Calculated properties

vdW-DF-C09 run on LaScO3 (space group P-6m2, #187) (remark: without LO-TO splitting) finished: highest phonon wavenumber at q = 0 (without LO–TO splitting) = 647 1/cm
GGA-PBEsol run on InAl2NAs2 (space group I-4m2, #119) (remark: without LO-TO splitting) finished: highest phonon wavenumber at q = 0 (without LO–TO splitting) = 433 1/cm
MACE-MPA-0 (machine-learned potential) run on RuMoCSi (space group P3m1, #156) (remark: without LO-TO splitting) finished: highest phonon wavenumber at q = 0 (without LO–TO splitting) = 421 1/cm
PET-OMAD-S (machine-learned potential) run on ordered GaP0.5Sb0.5 (space group P3m1, #156) (remark: without LO-TO splitting) finished: highest phonon wavenumber at q = 0 (without LO–TO splitting) = 329 1/cm
PET-OMAD-S (machine-learned potential) run on trigonal LiNbO3 (remark: without LO-TO splitting) finished: highest phonon wavenumber at q = 0 (without LO–TO splitting) = 864 1/cm; vs experimental value: LiNbO3 (R-3): highest zone-centre phonon 738 cm⁻¹ (powder, Raman scattering)
r²SCAN run on hexagonal close-packed Y (remark: without LO-TO splitting) finished: highest phonon wavenumber at q = 0 (without LO–TO splitting) = 160 1/cm
GGA-PBEsol run on γ-TiAl (space group P4/mmm), +3% biaxial strain in the (001) plane, other dimensions held (remark: without LO-TO splitting) finished: highest phonon wavenumber at q = 0 (without LO–TO splitting) = 283 1/cm
MACE-MPA-0 (machine-learned potential) run on Nb2RuC (space group P63/mmc) (remark: without LO-TO splitting) finished: highest phonon wavenumber at q = 0 (without LO–TO splitting) = 541 1/cm
PBEsol+D3 run on LiIS3 (space group P63) (remark: without LO-TO splitting) finished: highest phonon wavenumber at q = 0 (without LO–TO splitting) = 551 1/cm
AM05 run on B2 MgY (space group Pm-3m, #221) (remark: without LO-TO splitting) finished: highest phonon wavenumber at q = 0 (without LO–TO splitting) = 231 1/cm
GGA-PBEsol run on anti-CdI2-type Ag2F, [1-100] axis strained uniaxially by +1% (remark: without LO-TO splitting) finished: highest phonon wavenumber at q = 0 (without LO–TO splitting) = 256 1/cm
GGA-PBEsol run on Sr2Bi (space group I4/mmm, #139) (remark: without LO-TO splitting) finished: highest phonon wavenumber at q = 0 (without LO–TO splitting) = 135 1/cm
PET-OMAD-S (machine-learned potential) run on VTaNb2C4 (space group I-4m2, #119) (remark: without LO-TO splitting) finished: highest phonon wavenumber at q = 0 (without LO–TO splitting) = 683 1/cm
PET-MAD-S 1.6 (machine-learned potential) run on AlBP2 (space group R3m), +1.6% uniaxial strain along [0001] (remark: without LO-TO splitting) finished: highest phonon wavenumber at q = 0 (without LO–TO splitting) = 691 1/cm
GGA-PBEsol run on AgCl (space group P63mc, #186) (remark: without LO-TO splitting) finished: highest phonon wavenumber at q = 0 (without LO–TO splitting) = 211 1/cm; vs experimental value: AgCl (Fm-3m): highest zone-centre phonon 119 cm⁻¹ (25 K, far-infrared reflection)
GGA-PBEsol run on NaCl-type ScSb (remark: without LO-TO splitting) finished: highest phonon wavenumber at q = 0 (without LO–TO splitting) = 221 1/cm